First-principles data

wolframite-type NbScO₄
functional: DFT-PBEsol
calculated direct gap Eg,dir: 3.587 eV
measured: band gap 4.8 eV (monoclinic wolframite-type, powder, UV-vis diffuse reflectance)

alpha-cristobalite GeO₂, under biaxial strain of -1.6% in the (110) plane
functional: HSE06@PBE
calculated direct gap Eg,dir: 5.291 eV
measured: unstrained GeO2 (rutile, P42/mnm): band gap 4.68 eV (10 K, optical absorption)